Calculated properties

IrCo₃Si₄ [R3], +1% axial strain in the [0001] direction by DFT (PBE) → lattice constant a 6.384 Å, lattice constant c 7.941 Å, density 8.556 g/cm³, mean distance to the nearest neighbour 2.349 Å, shortest distance from Co to its first shell of neighbours 2.330 Å, longest distance from Co to its first shell of neighbours 2.834 Å
ordered Al₀.₅Ga₁.₅O₃ [R3] by DFT (PBE) → lattice constant a 4.996 Å, lattice constant c 13.49 Å, density 5.674 g/cm³, mean distance to the nearest neighbour 1.925 Å, shortest distance from Al to its first shell of neighbours 1.897 Å, longest distance from Al to its first shell of neighbours 1.986 Å
ordered W₀.₆Mo₀.₄ [C2/m] by DFT (PBEsol) → lattice constant a 12.96 Å, lattice constant b 4.457 Å, lattice constant c 2.722 Å, density 15.85 g/cm³, mean distance to the nearest neighbour 2.721 Å, β of the conventional cell 98.03 °
rutile-type FeF₂, +1% axial strain in the [001] direction by DFT (PBE) → lattice constant a 4.706 Å, lattice constant c 3.382 Å, density 4.160 g/cm³, mean distance to the nearest neighbour 1.993 Å, shortest distance from Fe to its first shell of neighbours 1.993 Å, longest distance from Fe to its first shell of neighbours 2.154 Å; vs observed: unstrained FeF2 (P42/mnm): a = 4.696, c = 3.308 Å (experiment column); unstrained FeF2 (rutile, P42/mnm): density = 4.28 g/cm³
ordered In₀.₅Ga₀.₅P [Cm], +0.75% axial strain in the [100] direction by DFT (PBE) → lattice constant a 15.14 Å, lattice constant b 4.034 Å, lattice constant c 9.658 Å, density 4.325 g/cm³, mean distance to the nearest neighbour 2.438 Å, shortest distance from P to its first shell of neighbours 2.361 Å
CdI2-type HfSe₂, (0001) biaxial strain, ε = -0.75% by PBE+D3(BJ) → lattice constant a 3.687 Å, lattice constant c 6.084 Å, density 7.799 g/cm³, mean distance to the nearest neighbour 2.663 Å, shortest distance from Hf to its first shell of neighbours 2.663 Å, longest distance from Hf to its first shell of neighbours 2.663 Å; vs observed: unstrained HfSe2 (1T, P-3m1): a = 3.74, c = 6.14 Å; unstrained HfSe2 (P-3m1): density = 7.46 g/cm³
ordered Sn₀.₅Ge₀.₂₅Si₀.₂₅ [Pmm2], (001) biaxial strain, ε = +1% by DFT-LDA → lattice constant a 4.235 Å, lattice constant b 4.295 Å, lattice constant c 5.980 Å, density 5.162 g/cm³, mean distance to the nearest neighbour 2.539 Å, shortest distance from Si to its first shell of neighbours 2.472 Å
Sr₃ScCoO₆ [R3̄c] by PBE+U → lattice constant a 9.707 Å, lattice constant c 10.83 Å
Y₃GeN₃O₂ [Fmm2], (001) biaxial strain, ε = +1.5% by r2SCAN meta-GGA → lattice constant a 9.260 Å, lattice constant b 11.25 Å, lattice constant c 8.884 Å, density 5.933 g/cm³, mean distance to the nearest neighbour 2.057 Å, shortest distance from Y to its first shell of neighbours 2.224 Å
Ag₂CO₃ [C2/m] by r2SCAN meta-GGA → lattice constant a 9.177 Å, lattice constant b 5.174 Å, lattice constant c 6.850 Å, density 5.978 g/cm³, mean distance to the nearest neighbour 1.698 Å, β of the conventional cell 109.6 °; vs observed: Ag2CO3 (monoclinic, P21/m): density = 6.077 g/cm³ (293 K)
BiSbO₄ [Cmmm], +2.4% axial strain in the [001] direction by DFT (PBE) → lattice constant a 7.131 Å, lattice constant b 7.391 Å, lattice constant c 3.389 Å, density 7.340 g/cm³, mean distance to the nearest neighbour 2.080 Å, shortest distance from Sb to its first shell of neighbours 1.968 Å
Co2Al5 [C2/m], +1.6% biaxial strain in the (100) plane by DFT-LDA → lattice constant a 11.51 Å, lattice constant b 2.713 Å, lattice constant c 6.325 Å, density 4.467 g/cm³, mean distance to the nearest neighbour 2.469 Å, shortest distance from Co to its first shell of neighbours 2.459 Å; vs observed: unstrained Co2Al5 (P63/mmc): density = 4.329 g/cm³ (X-ray)
SrPbSn₂O₆ [Amm2] by DFT (PBE) → lattice constant a 4.194 Å, lattice constant b 8.212 Å, lattice constant c 8.131 Å, density 7.449 g/cm³, mean distance to the nearest neighbour 2.178 Å, shortest distance from Sn to its first shell of neighbours 2.059 Å
body-centered cubic Na, at 2 GPa by DFT (PBE) (remark: doubtful) → lattice constant a 3.962 Å; vs observed: Na (bcc, Im-3m) at ambient pressure: a = 4.24 Å
Mg₃SeTe₂ [Imm2], (010) biaxial strain, ε = +2.25% by r2SCAN meta-GGA → lattice constant a 4.546 Å, lattice constant b 13.11 Å, lattice constant c 6.408 Å, density 3.540 g/cm³, mean distance to the nearest neighbour 2.675 Å, shortest distance from Te to its first shell of neighbours 2.806 Å
CsAuCuCl₃ [Ama2] by DFT (PBE) → lattice constant a 5.933 Å, lattice constant b 14.03 Å, lattice constant c 9.223 Å, density 4.326 g/cm³, mean distance to the nearest neighbour 2.548 Å
AlB₄N₃As₂ [Cm], at 4 GPa by r²SCAN+D3(BJ) → lattice constant a 7.944 Å, lattice constant b 6.393 Å, lattice constant c 4.994 Å, density 3.610 g/cm³, mean distance to the nearest neighbour 1.581 Å, shortest distance from B to its first shell of neighbours 1.409 Å
ordered MoSe₀.₅S₁.₅, two-dimensional (2D) nanosheet, uniaxial strain of +0.8% parallel to the shortest primitive vector by DFT (PBEsol) → lattice constant a 6.387 Å, lattice constant b 10.96 Å, mean distance to the nearest neighbour 2.409 Å, height between the outermost atoms 3.432 Å, shortest distance from Se to its first shell of neighbours 2.516 Å, longest distance from Se to its first shell of neighbours 2.520 Å
rock salt HfN [Fm3̄m] by DFT (PBE) → lattice constant a 4.544 Å, density 13.63 g/cm³, mean distance to the nearest neighbour 2.272 Å, shortest distance from Hf to another atom 2.272 Å; vs observed: a = 4.54 Å (rock-salt), density = 14 g/cm³
Zr4MnP [P4/mcc] by DFT (PBE) → lattice constant a 6.449 Å, lattice constant c 5.481 Å
RbZnMnF₆ [Imma] by PBE+U → lattice constant a 7.242 Å, lattice constant b 7.793 Å, lattice constant c 10.32 Å
CoSnH₃ [Cmcm], +3% axial strain in the [001] direction by PBE+D3(BJ) → lattice constant a 3.208 Å, lattice constant b 13.16 Å, lattice constant c 4.823 Å, density 5.892 g/cm³, mean distance to the nearest neighbour 1.483 Å, shortest distance from Co to its first shell of neighbours 1.592 Å
BiSb [P2/c], (001) biaxial strain, ε = +1% by DFT (PBEsol) → lattice constant a 4.596 Å, lattice constant b 8.958 Å, lattice constant c 7.673 Å, density 8.326 g/cm³, mean distance to the nearest neighbour 2.971 Å, shortest distance from Sb to its first shell of neighbours 2.933 Å; vs observed: unstrained BiSb (R-3m): density = 8.392 g/cm³ (284.15 K, specific gravity of Bi-Sb alloy)
CdSn₃S₂Se₂ [R3̄m], (0001) biaxial strain, ε = +0.5% by DFT-LDA → lattice constant a 4.067 Å, lattice constant c 39.07 Å, density 6.147 g/cm³, mean distance to the nearest neighbour 2.835 Å, shortest distance from Sn to its first shell of neighbours 2.851 Å, longest distance from Sn to its first shell of neighbours 2.929 Å